{"formula": "ordered KCl₀.₅Br₀.₅(11-20) slab", "sg": "R-3m", "case": "4.5 Å thick film", "xc": "HSE06@PBE", "computed VBM–CBM gap [eV]": 5.39}
{"formula": "CrReO4", "sg": "P-43m", "case": "Bi substituting for Cr, 1 in 8", "xc": "LDA+U", "remark": "doubtful: the moment doesn't fit the electron count, so bands are partly filled on this k-mesh", "total spin moment per cell [μ_B]": 34.45, "largest single-site spin moment (m_max) [μ_B]": 4.021}
{"formula": "TiNbC₂", "sg": "P2/m", "xc": "r²SCAN", "cell volume per atom [Å³/atom]": 10.7}
{"formula": "CrOCl", "sg": "Pmmn", "case": "2D sheet, 1L", "xc": "LDA+U", "E_vac − E_CBM [eV]": 5.29}
{"formula": "Ta₂VC₃(010) slab", "sg": "Immm", "case": "6.5 Å thick film", "xc": "PBEsol", "average nearest-neighbor distance [Å]": 2.095, "film thickness t from the outermost nuclear positions [Å]": 4.487, "minimum interatomic distance [Å]": 1.967}
{"formula": "La₂Zn₆Sn₂Ge", "sg": "Amm2", "xc": "r²SCAN", "DOS within ~0.4 eV of E_F [states/eV per atom]": 0.187, "mixing enthalpy with respect to P-62m La₂Zn₆Ge₃ and P-62m La₂Zn₆Sn₃ [meV atom⁻¹]": 7.610}
{"formula": "TaNbAl6", "sg": "P4/mmm", "case": "Zn substituting for Al (next to 8 Al and 4 Ta), 16.7% Zn", "xc": "PBE", "DOS within ~0.4 eV of E_F [states/eV per atom]": 0.303}
{"formula": "wurtzite ZnO", "sg": "P6₃mc", "lab value": "band gap 3.37 eV (powder, 10 K, photoluminescence)", "xc": "PBEsol+D3", "computed largest eigenvalue gap in the neighborhood of the Fermi level [eV]": 0.936, "computed energy of the lowest unoccupied state relative to the highest occupied state [eV]": 0.936}
{"formula": "ordered Sc₀.₅Al₀.₅N", "sg": "P3m1", "case": "Si on the Al site (Si_{Al}) (site 2 of 3), dopant: Si, 16.7%", "xc": "PBEsol", "computed largest eigenvalue gap in the neighborhood of the Fermi level [eV]": 1.645, "computed energy of the lowest unoccupied state relative to the highest occupied state [eV]": 0.000}
{"formula": "In3Ga3Se4Te2", "sg": "Cm", "case": "sheet, 1 layer", "xc": "PBE+D3(BJ)", "average nearest-neighbor distance [Å]": 2.560, "thickness t measured between outermost atomic centres [Å]": 5.555, "lattice parameter a [Å]": 3.995, "b-axis lattice constant [Å]": 20.66}
{"formula": "SnGe2SeTe2", "sg": "P3m1", "case": "(11-20) surface, 6.3 Å film", "xc": "PBE", "E_vac − E_VBM [eV]": 4.57}
{"formula": "HfNbCN", "sg": "R3m", "case": "neutral Nb vacancy (V_{Nb}), 28 atoms per supercell", "xc": "LDA", "DOS within ~0.4 eV of E_F [states/eV per atom]": 0.261}